HfAuZn$_2$ (space group F$\bar{4}$3m)
functional: TM
volume: 16.3 Å³/atom

LaGa2Ge2 (space group P-3m1)
functional: LDA
density of states within about 0.2 eV of the Fermi level: 0.385 states/eV per atom

ordered Ga$_{0.2}$Al$_{0.8}$Sb (space group I$\bar{4}$m2)
functional: TPSS
hole mass (harmonic mean over directions): 0.199 m_e

SnGeHfO6 (space group P312)
functional: PBEsol
static dielectric constant: 18.7

hexagonal Na3Sb (space group P63/mmc), at 8 GPa
functional: r2SCAN
volume: 23.1 Å³/atom
measured: Na3Sb (P63/mmc) at ambient pressure: volume = 29.48 Å³/atom (diffraction)

SrMgZnGa$_2$ (space group I$\bar{4}$m2), (110)-plane biaxial strain: +1.5%, cell clamped out of plane
functional: PET-MAD-S 1.6 (machine-learned potential)
lowest optical phonon at the zone centre (negative if imaginary): 89.60 cm⁻¹

Cu$_4$Zn$_2$Si$_2$Se$_7$S (space group Pm)
functional: PBEsol
hole mass (harmonic mean over directions): 0.302 m_e
shear modulus (Hill average): 31.06 GPa
Young's modulus (Hill average): 81.85 GPa
highest zone-centre vibration of the computed cell: 452.0 cm⁻¹
energy of mixing from Cu2ZnSiS4 and Cu2ZnSiSe4 in the Pmn21 structure: 0.283 meV/atom
Poisson's ratio (Hill average): 0.318

ZnSiAsP (space group I2$_1$2$_1$2$_1$)
functional: SOGGA
remark: doubtful
mean electronic relative permittivity: 11.91
long-wavelength refractive index (mean over directions): 3.451

NaCu$_2$VSe$_4$ (space group P$\bar{4}$2m)
functional: BLYP
formation energy: -0.70 eV/atom

Mg$_2$SnGeO$_6$ (space group R3)
functional: PBEsol
static dielectric constant: 10.8

La$_2$SSeH$_2$ (space group P$\bar{3}$m1)
functional: HSE06
volume: 18.7 Å³/atom

KLaSe$_2$ (space group P$\bar{3}$m1)
functional: GW (G0W0 from HSE06)
calculated smallest direct gap: 4.169 eV